DFT results

DFT-LDA gives ZrTi4Se10 (P-3m1) a near-Fermi-level density of states (DOS, window half-width ≈ 0.4 eV) of 0.400 states/eV per atom.
GGA-PBEsol gives the (100) surface of CaFeO2Cl (C2/m) (4.7 Å film) (remark: not the ground state) a surface energy σ of 0.51 J/m2.
HSE06 hybrid DFT predicts that Ni2VPO7 (Cm) has an a-axis length of 6.296 Å, a cell length b of 8.400 Å and a c of 4.718 Å.
MACE-MPA-0 (machine-learned potential) predicts that a neutral Sr-on-Pt antisite in trigonal Ir1 Pt1 Sr6 (P-31c, #163) (32-atom cell, from the pure elements) has a defect formation enthalpy ΔHf of 3.13 eV.
HISS predicts that rhombohedral Ag3 Au3 In1 Pd3 Sn5 (R3, #146) has a near-Fermi-level density of states (DOS, window half-width ≈ 0.4 eV) of 0.214 states/eV per atom.
AM05 gives a neutral Zn interstitial in Ba3Zn4Si4 (Immm) (33-atom cell) a near-Fermi-level density of states (DOS, window half-width ≈ 0.4 eV) of 0.311 states/eV per atom.
r2SCAN meta-GGA gives rhombohedral Cl3 Cs1 Yb1 (R-3m, #166) (remark: doubtful) a computed largest gap near EF of 1.039 eV and a computed energy of the lowest unoccupied state relative to the highest occupied state of 1.039 eV.
TASK gives MgCd2Cl6 (C2/m) a computed Eg^dir of 5.915 eV.
r2SCAN meta-GGA predicts that monoclinic Co1 Rh2 Se6 (C2/m, #12) has an a-axis length of 18.45 Å, a cell length b of 3.666 Å, a c of 4.921 Å, a crystal density of 7.372 g/cm³, an average distance from each atom to its closest neighbor of 2.426 Å and an interaxial angle β in the conventional cell of 90.13 °.
r2SCAN meta-GGA gives a Ga atom occupying a Si lattice site (site 7 of 12) in rhombohedral Si6 Sn1 (R3m, #160) (8.33% Ga) a computed energy of the lowest unoccupied state relative to the highest occupied state of 0.000 eV.
MACE-MPA-0 (machine-learned potential) gives triclinic Cd1 In1 Li1 Se1 Te2 (P1, #1) a K0 of 28 GPa.
PBEsol+D3(BJ) gives a Se atom occupying a Te lattice site in tetragonal H1 K2 Rb1 Te1 (P4/mmm, #123) (1 in 8) (remark: doubtful: it includes the strain energy of another functional's geometry) an energy of substitution of 0.02 eV.
r²SCAN+D3(BJ)-ATM predicts that the (100) facet of tetragonal Ag3 Zr2 (P4/nmm, #129) (7.0 Å film) has a near-Fermi-level density of states (DOS, window half-width ≈ 0.2 eV) of 0.920 states/eV per atom.
DFT-LDA gives BaAlBO3F2 (P-62c) a computed largest gap near EF of 6.159 eV and a computed energy of the lowest unoccupied state relative to the highest occupied state of 6.159 eV. Experimentally, it has an optical gap of 7.52 eV (UV absorption edge).
HSE06 hybrid DFT predicts that a Cl atom occupying a S lattice site in monoclinic As2 S1 Sc4 Se1 (P2/m, #10) (1 in 4) (remark: doubtful: it includes the strain energy of another functional's geometry) has an energy of substitution of 1.51 eV.
r²SCAN+rVV10 gives the (11-20) facet of trigonal Ga2 Ni1 Rh3 (P-3m1, #164) (8.4 Å film) (remark: doubtful: it includes the strain energy of another functional's geometry) a surface energy σ of 2.21 J/m2.